Simulation summary

| compound | space group | system | functional | remark | result | expt. |
|---|---|---|---|---|---|---|
| Sc5SnTe5 | C2/m | - | Eliashberg theory (on r2SCAN's linear response, with PBEsol's spin-orbit correction) | - | electronic heat capacity coefficient calculated with r2SCAN, after any correction for spin-orbit interaction 8.65 mJ/(mol K²); anisotropic Eliashberg Tc with the r2SCAN functional (incl. SOC correction, if any) 0.0 K; λep (r2SCAN, with any SOC correction) 0.16; isotropic Eliashberg Tc (r2SCAN, SOC-corrected where applicable) 0.0 K; product λ⟨ω²⟩ of EPC constant and mean square phonon frequency 64.7 meV²; logarithmic average phonon frequency ω_log in r2SCAN, including any spin-orbit correction 16.4 meV | - |
| CuGa5Te8 | P-42m, tetragonal | - | r²SCAN | - | largest principal value of the r2SCAN BTE lattice thermal conductivity tensor at 300 K 5.05 W/(m K) | - |
| La2Y2Rh3 | I213 | - | r²SCAN | - | mass density 7.46 g/cm^3; signed distance to the hull of all other phases (positive above) 10 meV atom⁻¹; energy of cohesion 5.39 eV per atom; density of states at the Fermi level 0.55 per eV per atom | - |
| HfO4V | P2/c, monoclinic | - | r2SCAN+U | - | maximum atomic magnetic moment μ_max 0.78 μB; magnetisation μ0M 0.00 T; FM stabilisation energy against the most favourable competing order -1 meV per magnetic atom | - |
| GdLiSb2 | P4/nmm, tetragonal | - | r²SCAN | - | mass density 6.79 g/cm^3; signed distance to the hull of all other phases (positive above) 3 meV atom⁻¹; energy of cohesion 3.60 eV per atom; density of states at the Fermi level 0.20 per eV per atom | - |
| (21-34) NaSbTe2 surface | R-3m, rhombohedral | - | r2SCAN+rVV10 | - | γ_surf 0.40 J/m² | - |
| Ag2HgS3SeSn | Cm, monoclinic | - | r²SCAN | - | K0 53 GPa | - |
| Hf6In2N | P-3m1 | - | r²SCAN | the magnetic order is undecided | maximum atomic magnetic moment μ_max 0.07 μB; magnetisation μ0M 0.08 T; absolute value of the spin polarization at EF 30 %; FM stabilisation energy against the most favourable competing order 2 meV per magnetic atom | - |
| Be2MgSe3 | Cc, monoclinic | - | r²SCAN | - | mass density 3.88 g/cm^3; signed distance to the hull of all other phases (positive above) 49 meV atom⁻¹; energy of cohesion 3.89 eV per atom | - |
| GaAlAsP | R3m | temperature: 300 | HSE | - | largest principal value of the lattice thermal conductivity tensor at 300 K (HSE06, phonon BTE) 52.29 W/(m K); isotopically pure mean κL at 300 K (HSE06, BTE) 49.15 W/(m K); proportion of heat-carrying phonon scattering due to 4-phonon interactions at 300 K (Peierls-Boltzmann equation, HSE06 hybrid functional) 8.7 %; phonon MFP at 50% of cumulative κL at 300 K from the HSE06 Boltzmann transport equation 194.6 nm; κph(300 K) along a from HSE06 Boltzmann transport calculations 52.29 W/(m K); phononic thermal conductivity κph parallel to the crystallographic b axis at 300 K from the BTE at the HSE06 level 52.29 W/(m K) | - |
| Ca3AlN3 | P21/c | - | r2SCAN, harmonic | - | minimum optical phonon frequency at q = 0 (r2SCAN, imaginary given as negative) 85 cm-1; max. phonon frequency at q = 0 (r2SCAN, without NAC) 705 cm-1; lowest r2SCAN phonon frequency at zone-boundary points q = G/2 (negative if imaginary) 63 cm-1; max. imag. phonon freq. (r2SCAN, listed as negative, 0 if none) 0 cm-1; ω_max (r2SCAN) 742 cm-1; mean vibrational frequency from the r²SCAN functional 339 cm-1 | - |
| Sc2Ru5B4 | Pbam | - | r²SCAN | - | ΔHf -0.68 eV per atom | - |
| KLi2As | Pmmn | - | G0W0 from r2SCAN (with r2SCAN's spin-orbit coupling added) | - | calculated lowest direct G₀W₀ quasiparticle gap including SOC 1.90 eV; calculated Eg,dir − Eg (G0W0+SOC) 0.00 eV | - |
| (3 1 2) InTh2 surface | I4/mcm, tetragonal | - | r²SCAN | - | γ_surf 1.16 J/m² | - |
| (01-18) GaS3Sc4 surface | R-3m, rhombohedral | - | r²SCAN | - | WF 3.10 eV | - |
| calcium peroxide | I4/mmm, tetragonal | - | HSE | - | net magnetization 0.00 μB per atom | - |
| Al2Ga3O14SnY3 | P321, trigonal | - | r²SCAN | - | calculated electronic band gap 4.42 eV | - |
| As2Ge3P | C2/m, monoclinic | - | r2SCAN+rVV10 | - | K0 35 GPa | - |
| CrOScTe2 | P-1, triclinic | - | HSE | - | calculated electronic band gap 0.18 eV | - |
| zinc-blende gallium arsenide | - | - | HSE | - | V/N 22.9 Å3/atom | volume 22.59 Å³/atom (diffraction) |
| ilmenite-type ZnGeO3 | R-3 | - | HSE | - | net magnetization 0.00 μB per atom | - |
| (1 1 3) CoGa8Lu2 surface | P4/mmm, tetragonal | spin polarisation off | r²SCAN | - | WF 4.32 eV | - |
| La5Ru2 | C2/c | - | phonons alone in r2SCAN, at 300 K | - | r2SCAN electron mean free path at 300 K 1.1 nm | - |
| BaLa2O5Pt | P4/mbm, tetragonal | - | r²SCAN | - | clamped-ion permittivity ε∞ computed with the r2SCAN functional 5.27 | - |